3R-Lu2CCl2, under an applied pressure of 1 GPa by r²SCAN+D3(BJ) => volume 19.7 Å³/atom
RuPt in Pmma by PBEsol => density of states within about 0.2 eV of the Fermi level 1.539 states/eV per atom, mean Fermi velocity 3.043 10⁵ m/s
Ta6WMo5 in Immm by HSE06 => volume 16.5 Å³/atom
PbSrTi2O6 in I-42m, under an applied pressure of 4 GPa by HSE06 => theoretical band gap 3.03 eV; vs experiment: Pb0.5Sr0.5TiO3 (alloy): optical gap 3.55 eV (film)
SnSSe in Ima2, Ima2 ordered phase, 71% dissimilar pairs by AFQMC => cohesive energy 3.365 eV/atom
Ti4CoCu3 in Pmm2 by PBEsol => energy of formation -0.15 eV/atom
LaMn2Si2C in P4/mmm, AFM, alternating (001) planes by r²SCAN => net moment 0.00 μB/atom
CS14 in R-3m, +3% isotropic strain within the (0001) plane by HSE06+D3 => mean electron mass 0.71 m_e
Cd4Zn2Se5Te in P3m1 by Stillinger-Weber (force field) => bulk modulus 57 GPa
ordered Cd0.625Hg0.375S in P3m1, -1.6% isotropic strain within the (11-20) plane by Stillinger-Weber (force field) => volume 24.4 Å³/atom
NiCuAl2 in Imm2, +1% isotropic strain within the (001) plane by EAM (force field) (remark: doubtful: it relaxed to a cell whose proportions differ from the given one's by over 8%) => volume 14.2 Å³/atom
AgNaMnTe2 in F222 by GAM => net moment 0.00 μB/atom
CaTiPb2O6 in F-43m, in the unit cell of CaZrPb2O6 by HSE06+BSE => reflectance at 589 nm 20.99 %, refractive index at 589 nm 2.691
Si2H8N2 in P21/c, under an applied pressure of 2 GPa by r²SCAN => mean electron mass 0.59 m_e
cadmium germanium nitride (CdGeN2) in I-42d by HSE06 => theoretical smallest direct gap 2.115 eV
Sc6AsN5 in P31m by SOGGA => volume 15.4 Å³/atom
Cu2ZnTiS2Se2 in Ama2 by HSE06 => largest spin moment on one atom 0.421 μB
Mg2Pd2TeSeO12 in C2 by MACE-MPA-0 (machine-learned potential) => volume 11.5 Å³/atom
RuGe2 in P4/mmm by r²SCAN => bulk modulus 146 GPa
ordered HfSe0.75Te1.25, two-dimensional crystal by r²SCAN => electron affinity 4.74 eV
FePd3Ni12 in P4/mmm by PBEsol => net moment 0.73 μB/atom
V3MoC4 in I4/mmm by PBEsol => energy of formation -0.38 eV/atom
IrAlCoCu in P3m1 by revTPSS => net moment 0.35 μB/atom
DyCuOSe in P4/nmm, -1.5% isotropic strain within the (100) plane by PBEsol => volume 15.6 Å³/atom
ScTiO3 in Pmn21 by MACE-MPA-0+D3(BJ) (machine-learned potential) => energy of formation -3.33 eV/atom
Ti5Ir3 in Im-3m by HSE12s (remark: without LO-TO splitting) => top optical phonon 319 cm-1
Pb2SnSiSb4 in I-4 by PET-MAD-S 1.6 (machine-learned potential) => lowest optical phonon at the zone centre (negative if imaginary) -50.91 cm⁻¹
Ta2TiSiC4 in P3m1 by r²SCAN+rVV10 (remark: doubtful: it includes the strain energy of another functional's geometry) => energy of formation -0.16 eV/atom
C18H10F2N2O4 in P21/c by SCAN+rVV10 => volume 9.2 Å³/atom; vs experiment: volume 10.41 Å³/atom (293 K, diffraction)
ordered Sn0.375Ge0.25Si0.375 in P3m1 by PBEsol => density of states within about 0.2 eV of the Fermi level 0.180 states/eV per atom
SrMg2Sb2O8 in R-3 by r²SCAN => mean electron mass 0.38 m_e
Hf4Si2CN in P-3m1 by r²SCAN => elastic constant C33 324.7 GPa, elastic constant C44 145.1 GPa, Poisson's ratio (Hill average) 0.245, longitudinal speed of sound in a polycrystal 5.465 km/s, transverse speed of sound in a polycrystal 3.177 km/s, elastic Debye temperature 424.6 K